First-principles data

Crystal, Space group, System, Functional, Volume [Å³/atom], measured
chalcopyrite AgInS2, I-42d, -, r2SCAN meta-GGA, 25, volume = 24.16 Å³/atom (diffraction)
AgCuAuSn, Pmmm, -, r2SCAN meta-GGA, 17, -
YIrP, P-6m2, -, HSE06 hybrid DFT, 19, -
H₆Rb₃Ru, Fm3̄m, at 3 GPa, r2SCAN meta-GGA, 15, -
Co₂FeGe₄, C2/m, +2.4% biaxial strain in the (001) plane, DFT (PBEsol), 15, -
BrC₃N, P2₁/m, at 8 GPa, PET-MAD-S 1.6+D3(BJ) (machine-learned potential), 14, -
ClPTe, P3m1, -, MACE-MPA-0+D3(BJ) (machine-learned potential), 26, -
A15 AuNb₃, -, -, DFT (PBEsol), 17, volume = 17.73 Å³/atom (diffraction)
Cs2PdHgBr6, I4/mmm, -3% uniaxial strain along [100], r2SCAN meta-GGA, 34, -
AgNi₅Se, P4/mmm, -, SG4, 12, -
Al₂CoPt, R3, -, EAM (force field), 14, -
Al₂Co₃Ir₂Pt, Pmmm, -0.5% biaxial strain in the (001) plane, r2SCAN meta-GGA, 13, -